DFT results

## KLiCdSe2 (C2/m)
PBEsol results
ε(0): 10.6

## O12PbSnSr8 (R-3), +1% uniaxial strain along [11-20]
PET-MAD-S 1.6+D3(BJ) (machine-learned potential) results
volume: 15.6 Å^3/atom

## Co5Pd2 (Immm), no spin
r²SCAN results
density of states within about 0.4 eV of the Fermi energy: 2.035 states/eV per atom

## TiSHCl (R3m), -0.8% biaxial strain in the (0001) plane
rVV10 results
conduction-band effective mass: 1.57 m0

## Ag9Zn2 (C2/m)
vdW-DF-cx results
remark: doubtful: it includes the strain energy of another functional's geometry
heat of formation: -0.04 eV per atom

## Pb4SeSn2Te5 (P3m1)
PBEsol results
remark: doubtful: the gap is so narrow that the bands may be inverted
mh* (harmonic average over directions): 0.073 m0

## AsGaInP (Pmm2), at 1 GPa
r²SCAN results
computed energy band gap: 0.80 eV

## Al2GaZr (P4/mmm)
HSEsol+SOC results
c13: 67.30 GPa
c33: 184.3 GPa
c44: 66.91 GPa
ν (Hill average): 0.261
speed of sound (longitudinal, polycrystalline): 6.052 km s⁻¹
S-wave velocity of the polycrystalline material: 3.444 km s⁻¹

## GaN4ScY2 (Pmm2)
PET-OMat-S (machine-learned potential) results
volume: 12.8 Å^3/atom

## CaO4 (P2/m)
LDA results
volume: 11.6 Å^3/atom

## SeTe5Ti2Zr (P3m1), on the lattice of Hf2ZrSeTe5
r2SCAN+rVV10 results
density of states within about 0.2 eV of the Fermi energy: 0.409 states/eV per atom

## WNi3 (Pmmn)
HSE06 results
heat of formation: 0.05 eV per atom

## Ag4CeIn2Y (P4/mmm)
MACE-MPA-0 (machine-learned potential) results
Hill shear modulus: 24.90 GPa
Young's modulus E in the Hill approximation: 66.46 GPa
c11: 105.1 GPa
c12: 37.76 GPa
c13: 56.84 GPa
c33: 88.99 GPa

## Br2Sn (Pnma)
HLE17 results
computed energy band gap: 3.26 eV
observed: band gap = 3.4 eV (powder, 300 K, diffuse reflectance)

## Cu4GaInZr10 (Cmmm), at 5 GPa
PBEsol results
volume: 17.9 Å^3/atom

## BaHfO8Sb2 (C2/m)
HSE06 results
computed energy band gap: 4.35 eV

## scheelite-type O4VY, -4.5% uniaxial strain along [001]
rSCAN results
volume: 11.5 Å^3/atom
observed: unstrained O4VY (I41/amd): volume = 13.28 Å³/atom (diffraction)

## Re2S5Te3W2 (P3m1), +1% biaxial strain in the (0001) plane
WC results
density of states within about 0.4 eV of the Fermi energy: 0.381 states/eV per atom

## CoMoSi (F-43m)
WC results
magnetization M: 0.13 μB/atom

## Al2MgO6Sn (P-3m1)
rev-vdW-DF2 results
heat of formation: -2.61 eV per atom

## Li2O3Ta (C2/m), C2/m order
LDA results
remark: doubtful: the gap is so narrow that the bands may be inverted
conduction-band effective mass: 1.44 m0

## BPt (I4/mmm), +5.4% shear strain between [110] and [001]
HSE06 results
density of states within about 0.2 eV of the Fermi energy: 0.073 states/eV per atom

## GaS2Sc4Se (P2/m)
PBEsol results
bulk modulus B0: 92 GPa

## Ir2PtNi (Cmcm)
MS-PBEl results
remark: doubtful: the average over energy may be far from the value at the Fermi level itself, and can even change the other way
density of states within about 0.2 eV of the Fermi energy: 1.256 states/eV per atom

## Ba3O6Sr2Zn (C2)
MACE-MPA-0+D3(BJ) (machine-learned potential) results
lowest q = 0 optical phonon frequency ν_opt (minus sign if imaginary): 52.50 cm-1

## BiNi3Sn2 (Cmcm)
PET-OMat-S (machine-learned potential) results
Hill shear modulus: 41.38 GPa
Young's modulus E in the Hill approximation: 109.6 GPa
ν (Hill average): 0.324
speed of sound (longitudinal, polycrystalline): 4.085 km s⁻¹
S-wave velocity of the polycrystalline material: 2.084 km s⁻¹
Debye temperature ΘD from the average sound velocity: 264.9 K

## 10H-SZn, +0.75% shear strain between [11-20] and [1-100]
PBEsol results
conduction-band effective mass: 0.17 m0
observed: unstrained SZn (hexagonal (C6v)): electron mass = 0.28 m_e (single crystal)

## Nb3B4 (Immm), +2.4% uniaxial strain along [100]
r²SCAN results
lattice parameter along the a axis: 3.220 Å
b lattice parameter: 3.279 Å
length of lattice vector c: 14.05 Å
mass per unit volume: 7.209 g/cc
mean nearest-neighbour (NN) spacing: 2.077 Å
minimum first-shell distance around B: 1.797 Å
observed: Nb3B4 (Immm): a = 3.137, b = 3.305, c = 14.82 Å (diffraction, on the paper's own axes); unstrained Nb3B4 (D7b, orthorhombic, Immm): density = 7.33 g/cm³

## TiMo3Co8 (P3m1)
PET-OMat-S (machine-learned potential) results
volume: 12.1 Å^3/atom

## COS (R3m), +2% biaxial strain in the (10-10) plane
LDA results
remark: doubtful
mh* (harmonic average over directions): 2.964 m0

## scheelite-type PbWO4 (I41/a)
PET-OMat-S (machine-learned potential) results
Hill shear modulus: 22.08 GPa
Young's modulus E in the Hill approximation: 59.58 GPa
c11: 101.0 GPa
c12: 61.08 GPa
c13: 47.06 GPa
c33: 85.96 GPa

## BiC3Ti4 (R-3m)
RPA@r2SCAN results
heat of formation: -0.73 eV per atom